{"formula": "monoclinic MoO2", "sg": "P21/c", "measured": "density = 6.47 g/cm³ (distorted rutile), cohesive energy = 6.03 eV per atom (atomization enthalpy at 298 K, from measured heats, thermochemical cycle)", "xc": "r²SCAN", "ρ_calc [g cm⁻³]": 6.47, "energy relative to the most stable decomposition products [meV/atom]": -102, "cohesive energy per atom [eV per atom]": 5.88, "electronic density of states at the Fermi level N(E_F) [per eV per atom]": 0.16}
{"formula": "Al1 Li1 Ni1 Si1", "sg": "#216", "xc": "the learned potential PET-OMATPES, at its own relaxed structure and not DFT's", "mean atomic volume of the MLFF-optimized structure [Å³/atom]": 11.64, "E_f (MLIP energies, MLIP-relaxed geometries) [eV per atom]": -0.386, "ΔE_MLIP vs. competing phases (all phases MLIP-relaxed) [meV/atom]": 91}
{"formula": "Co3 Ge1 Mn2", "sg": "#194", "xc": "GGA-PBE", "average volume per atom [Å³/atom]": 12}
{"formula": "Ca1 K1 P1", "sg": "#194", "xc": "r²SCAN", "total magnetic moment per atom [Bohr magnetons per atom]": 0.0}
{"formula": "CuFeS2", "sg": "I-42d", "measured": "volume = 18.22 Å³/atom (diffraction)", "xc": "GGA-PBE", "average volume per atom [Å³/atom]": 18}
{"formula": "Ge1 Mo1 Ru1", "sg": "#216", "xc": "GGA-PBE", "ρ_calc [g cm⁻³]": 8.79, "cohesive energy per atom [eV per atom]": 5.70, "electronic density of states at the Fermi level N(E_F) [per eV per atom]": 0.11}
{"formula": "Co1 K2 O4 Zr1", "sg": "#82", "xc": "r2SCAN+U", "total magnetic moment per atom [Bohr magnetons per atom]": 0.0}
{"formula": "Ag1 I3 Tl2", "sg": "#148", "measured": "volume = 34.87 Å³/atom (diffraction)", "xc": "r2SCAN+rVV10", "average volume per atom [Å³/atom]": 34}
{"formula": "O3 Pu1 Tl1", "sg": "#127", "xc": "r²SCAN", "total magnetic moment per atom [Bohr magnetons per atom]": 0.6}
{"formula": "O3-sodium ferrite", "xc": "PBE0", "bandgap calculated with the PBE0 hybrid functional [eV]": 3.66}
{"formula": "silver selenide", "sg": "#14", "measured": "Ag2Se (P212121): volume = 19.86 Å³/atom (290 K, diffraction)", "xc": "r²SCAN", "average volume per atom [Å³/atom]": 20}
{"formula": "Dy2CdO4", "sg": "Fd-3m", "xc": "r²SCAN", "ρ_calc [g cm⁻³]": 7.71, "energy relative to the most stable decomposition products [meV/atom]": 85}
{"formula": "B2 Ca5 Pd9 Tl2", "sg": "#187", "xc": "r²SCAN", "average volume per atom [Å³/atom]": 18}
{"formula": "protactinium pentoxide", "sg": "#166", "xc": "r²SCAN", "total magnetic moment per atom [Bohr magnetons per atom]": 0.0}
{"formula": "Co1 F4 Ni1", "sg": "#14", "xc": "r²SCAN", "total magnetic moment per atom [Bohr magnetons per atom]": 0.0}
{"formula": "Au7 In2 Pt1", "sg": "#65", "xc": "r²SCAN", "average volume per atom [Å³/atom]": 18}